Computed values

[DFT-HSE06] MgMn4S3Se2 (R3m), in the unit cell of MgCd4S3Se2: net magnetization = 2.00 μ_B/atom
[DFT (LDA)] quaternary Heusler CrFeCoGe (F-43m), +1.6% biaxial strain in the (001) plane, other dimensions held: net magnetization = 0.75 μ_B/atom [observed: unstrained CrFeCoGe (F-43m): saturation moment per atom 0.75 μB (polycrystal, 5 K, M(H) in a PPMS)]
[PBEsol+SOC] KFeO3 (Pm-3m), uud spin arrangement: net magnetization = 0.33 μ_B/atom
[DFT-r2SCAN] Fe5B2Pb (I4/mcm): net magnetization = 1.37 μ_B/atom
[SCAN+rVV10] MnCrB8 (P2/m): net magnetization = 0.08 μ_B/atom
[DFT-r2SCAN] Fe3Co2 (P-3m1): net magnetization = 2.36 μ_B/atom
[DFT-HSE06] Fe2Co2Pd3 (R3m), +1.6% biaxial strain parallel to (0001): net magnetization = 1.64 μ_B/atom
[DFT-PBEsol] Cu5Fe (Cmmm) (remark: doubtful: two programs disagree under PBEsol): net magnetization = 0.45 μ_B/atom
[DFT (LDA)] Fe3Co4Si2 (P-3m1): net magnetization = 1.26 μ_B/atom
[DFT-PBEsol] Ti3Pd2PtIn3 (P-62m), ε_[0001] = +2.4%, uniaxial: net magnetization = 0.13 μ_B/atom
[WC] L21 Co2FeAl, +2.4% biaxial strain parallel to (110): net magnetization = 1.24 μ_B/atom [observed: unstrained Co2FeAl (Fm-3m): saturation moment per atom 1.175 μB (polycrystal, 10 K, M-H loop)]
[DFT-HSE06] CoRuAl (P3m1), on the lattice of CoAgAl (remark: doubtful: the cell isn't fully relaxed): net magnetization = 0.81 μ_B/atom